## ordered AlAs0.25Sb0.75 [R3m]
PBE+SOC results
remark: doubtful: the gap is so narrow that the bands may be inverted
electron band mass: 0.10 m₀

## Fe3Mn [P4/mmm]
PET-OMat-S (machine-learned potential) results
mean atomic volume: 11.2 A^3/atom

## HfPtSe4 [P2/m], +1% biaxial strain in the (100) plane, other dimensions held
rVV10 results
E_strained − E_unstrained: 1.932 meV per atom
mean in-plane stress σ_∥ (positive = tensile): 1.261 GPa

## NiAs-type chromium monotelluride, -3% (0001) biaxial strain
PBEsol results
mean density of states in a window of roughly ±0.2 eV centred on E_F: 0.736 states/eV per atom
mean carrier speed at the Fermi energy: 3.610 10⁵ m/s
spin polarization near the Fermi level: 26.27 %
highest spin moment of any atom: 2.915 Bohr magnetons
E_strained − E_unstrained: 13.74 meV per atom
mean in-plane stress σ_∥ (positive = tensile): -3.263 GPa
measured: unstrained CrTe (NiAs type, P63/mmc): ordered moment 2.45 μB (for Cr)

## Cd3ZnPbSeTe4 [C222]
rSCAN results
remark: doubtful
orientationally averaged effective hole mass (harmonic average): 0.532 m₀

## K2BiNbO6 [Fm-3m]
PBE results
bulk modulus B_0: 96 GPa

## NbW2Mo [Pm], at a pressure of 4 GPa
PBEsol results
mean density of states in a window of roughly ±0.2 eV centred on E_F: 0.423 states/eV per atom
mean carrier speed at the Fermi energy: 7.632 10⁵ m/s

## Li2Fe2PAs [P4mm]
PBEsol results
enthalpy of formation: -0.58 eV per atom

## LiCuIn2Se4 [I-4]
HSE06 results
calculated electronic band gap: 1.40 eV
measured: LiCuIn2Se4 (alloy, I-42d): band gap 1.5 eV

## BiCl3, sheet
rSCAN results
conduction band minimum below the vacuum level: 4.21 eV

## HfVTi2O8 [Cmm2], -1% biaxial strain in the (100) plane
optB86b-vdW results
highest spin moment of any atom: 0.878 Bohr magnetons

## ZrSnS4 [C2/m]
LDA results
mean density of states in a window of roughly ±0.4 eV centred on E_F: 0.164 states/eV per atom